Calculated properties

According to PBE, quartz-type BPO4 has a formation energy of -2.24 eV per atom.
According to PBE, B3 Ce2 Ir6 (P-6m2) has a formation energy of -0.67 eV per atom.
At the PBE level, Cs1 Np1 O4 (P2_1/c) shows a formation energy of -2.47 eV per atom.
At the r2SCAN+D4 level, ordered PBr0.5Cl3.5 (P2_1) shows a formation energy of -0.75 eV per atom.
According to r2SCAN, ordered CsGe0.5Si0.5 (C2/c) has a formation energy of -0.23 eV per atom.
According to r2SCAN, AuCu3-type LuGa3 has a formation energy of -0.50 eV per atom. Experiment gives it a formation enthalpy of -209 kJ/mol (high-temperature direct synthesis calorimetry).
According to r2SCAN+U, Co2 Cs5 O7 (Fmmm) has a formation energy of -1.30 eV per atom.
According to r2SCAN, Gd2 H6 Os1 (Fm-3m) has a formation energy of -0.53 eV per atom.
According to r2SCAN+U, AgNiF4 (C2/m) has a formation energy of -1.78 eV per atom.
At the r2SCAN level, Np1 Rh2 Sn1 (Fm-3m) (no spin) shows a formation energy of -0.24 eV per atom.
At the r2SCAN level, ZrCu2As2 (P-3m1) shows a formation energy of -0.58 eV per atom.
At the r2SCAN level, Pt5 Si2 (I4/mmm) shows a formation energy of -0.65 eV per atom.
According to r2SCAN+rVV10, Cl3 H1 Si1 (P6_3) has a formation energy of -1.13 eV per atom.
At the r2SCAN level, Er1 O3 Rb1 Zn1 (P6_3/mmc) shows a formation energy of -2.46 eV per atom.
At the r2SCAN+rVV10 level, dittmarite-type KNiPO4·H2O shows a formation energy of -1.86 eV per atom.
According to r2SCAN, NiPdSi (P4/nmm) (no spin) has a formation energy of -0.65 eV per atom.